## ordered FeS0.25Te0.75 in P4mm, +4.5% biaxial strain parallel to (001)
rev-vdW-DF2 results
average volume per atom: 21.1 Å³/atom

## ordered In0.75Ga0.25Te in Pmmm, under uniaxial strain of -0.8% in the [010] direction
r2SCAN results
average volume per atom: 29.0 Å³/atom

## Mg3HfTi2Ag6 in Cmmm, -1% uniaxial strain along [100]
MACE-MPA-0 (machine-learned potential) results
remark: doubtful: it relaxed to a cell whose proportions differ from the given one's by over 8%
average volume per atom: 18.3 Å³/atom

## SrS3 (strontium trisulfide) in Aea2, -1.2% biaxial strain parallel to (001)
PBEsol results
average volume per atom: 23.7 Å³/atom

## Mg2SnSe4 (magnesium tin selenide) in Fd-3m
PET-OMAD-S+D3(BJ) (machine-learned potential) results
average volume per atom: 23.7 Å³/atom

## FeBi2F8 in C2/m, +1.5% biaxial strain in the (001) plane
PET-OMat-S (machine-learned potential) results
average volume per atom: 15.4 Å³/atom

## Bi2O2S in Pnnm
PET-OMat-S (machine-learned potential) results
average volume per atom: 18.4 Å³/atom

## ordered Pt3Te0.5Se3.5 in Cm
rVV10 results
average volume per atom: 21.7 Å³/atom

## Hf2S4Se2Ti in P3m1
LDA results
average volume per atom: 20.4 Å³/atom

## CrN2 in P63/mmc
PBEsol results
average volume per atom: 7.7 Å³/atom

## intermetallic Pt4Co4Ga in I4/mmm
PBEsol results
average volume per atom: 13.0 Å³/atom

## intermetallic CoAu6 in R-3m
EAM (force field) results
average volume per atom: 16.2 Å³/atom

## GeH3Cl (monochlorogermane) in Cmc2_1
HSE06+D3 results
average volume per atom: 17.0 Å³/atom

## intermetallic PtAu in Pm-3m
r2SCAN results
average volume per atom: 16.4 Å³/atom

## CsKUBr6 in F-43m
PBEsol results
average volume per atom: 35.8 Å³/atom

## intermetallic EuCu2Al3 in P6/mmm
PET-OMat-S (machine-learned potential) results
average volume per atom: 17.6 Å³/atom

## PbInN (lead indium nitride) in P4/nmm
rev-vdW-DF2 results
average volume per atom: 20.5 Å³/atom

## intermetallic CeIrAl4Sn2 in P4/mmm
PET-OMat-S (machine-learned potential) results
average volume per atom: 21.5 Å³/atom

## AgCuMgS4Si in I-4
HSE06 results
average volume per atom: 20.2 Å³/atom

## CuLaOS in R3m
r2SCAN results
average volume per atom: 22.6 Å³/atom
lab value: CuLaOS (P4/nmm): volume = 17.00 Å³/atom (diffraction)

## Hf4Ir4Mo3WZr4 in P-43m, -1.5% biaxial strain parallel to (001)
r2SCAN+SOC results
average volume per atom: 17.4 Å³/atom

## LaNd2SnO (lanthanum neodymium tin oxide) in P4/mmm, -2% biaxial strain parallel to (001)
PET-OMat-S (machine-learned potential) results
average volume per atom: 24.5 Å³/atom

## SnS2 (stannic sulfide) in Fd-3m
LDA results
average volume per atom: 22.3 Å³/atom

## BeHgMgS3 (beryllium mercury magnesium sulfide) in Imm2
PBEsol results
average volume per atom: 20.3 Å³/atom

## C4O2S4 in P2_1/c
HSE06+D3 results
average volume per atom: 18.0 Å³/atom
lab value: volume = 17.27 Å³/atom (293 K, diffraction)

## ZrV2WN2 (zirconium vanadium tungsten nitride) in I-4m2
PBEsol results
average volume per atom: 11.6 Å³/atom

## intermetallic PtPdNi3 in Imm2
MACE-MPA-0 (machine-learned potential) results
average volume per atom: 13.0 Å³/atom

## C6H13ClN2 in Cmc2_1, pressure: 1 GPa
rVV10 results
average volume per atom: 7.6 Å³/atom
lab value: C6H13ClN2 (Cmc21) at ambient pressure: volume = 8.37 Å³/atom (120 K, diffraction)

## MoSe4Te4W3 in Pm
rev-vdW-DF2 results
average volume per atom: 24.1 Å³/atom

## KSbF6 (potassium antimony hexafluoride) in Fm-3m
r2SCAN results
average volume per atom: 22.9 Å³/atom

## intermetallic IrCu6 in R-3m
SevenNet-l3i5 (machine-learned potential) results
average volume per atom: 12.4 Å³/atom

## Ba2SrCdTe4 in Imma, Imma order with 62% unlike pairs
HSE06 results
average volume per atom: 38.2 Å³/atom